First-principles data

| crystal | space group | case | theory | result | lab value |
|---|---|---|---|---|---|
| V<sub>2</sub>Zn<sub>3</sub>O<sub>8</sub> | Cmce, no. 64 | - | DFT-HSE06 | computed smallest valence-to-conduction band separation at the same k-point 4.40 eV | band gap = 2.96 eV (powder, UV-vis absorption edge with integrating sphere) |
| V<sub>3</sub>Mg<sub>2</sub>Pb<sub>2</sub>KO<sub>12</sub> | I4<sub>1</sub>/acd, no. 142 | temperature: 300 | Boltzmann equation in r²SCAN+U | κ<sub>l</sub>,avg (300 K, phonon BTE, r2SCAN+U) 1.05 W/(m·K); smallest principal value of the lattice thermal conductivity tensor at 300 K from the Boltzmann transport equation with r²SCAN+U 1.00 W/(m·K); r2SCAN+U Boltzmann-transport phonon thermal conductivity anisotropy factor (highest/lowest direction) at T = 300 K 1.08; mean fractional phonon linewidth ⟨Γ/ω⟩ at T = 300 K from r²SCAN+U 4.5 %; relative coherence contribution to the lattice thermal conductivity at 300 K (r2SCAN+U) 63 % | - |
| chalcopyrite SnMgAs<sub>2</sub> | I-42d, no. 122 | - | DFT-HSE06 | computed E<sub>gap</sub> 1.30 eV | - |
| Hg2S2O6 | P-1 | - | rev-vdW-DF2 | E<sub>f</sub> -0.96 eV atom⁻¹ | - |
| InPb<sub>2</sub>TlSe<sub>4</sub> | Cmmm, no. 65 | - | DFT-r2SCAN | average volume per atom 28.5 Å^3/atom | - |
| Mo<sub>3</sub>WTa<sub>2</sub> | P-3m1, no. 164 | - | the Boltzmann equation for a metal (r²SCAN, scaled by Ziman's formula, with PBEsol's spin-orbit correction) | Ziman resistivity ρ<sub>e</sub>-ph at T = 77 K (r²SCAN plus SOC correction, if any) 0.57 μΩ-cm | - |
| tolovkite (IrSbS) | P2<sub>1</sub>3, no. 198 | (201) slab | DFT-r2SCAN | γ<sub>surf</sub> 1.52 J/m^2 | - |
| TaCu<sub>3</sub>Te<sub>4</sub> | P-43m, no. 215 | temperature: 300 | r²SCAN+rVV10 | LTC in the direction of easiest heat flow at 300 K from the phonon Boltzmann equation at the r2SCAN level 5.04 W/(m·K); lattice contribution to the thermal conductivity at 300 K (directional average, single isotope per element, r2SCAN + BTE) 5.11 W/(m·K); Γ<sub>4ph</sub>/Γ<sub>total</sub> of heat-carrying phonons at 300 K (r2SCAN, BTE) 8.3 %; phonon mean free path at which the normalized cumulative κ<sub>L</sub> reaches 0.5 (BTE with r2SCAN, T = 300 K) 84.7 nm; r2SCAN-BTE κ<sub>l</sub> ∥ a at 300 K 5.04 W/(m·K); κ<sub>L</sub> along b at 300 K (r2SCAN, phonon BTE) 5.04 W/(m·K) | - |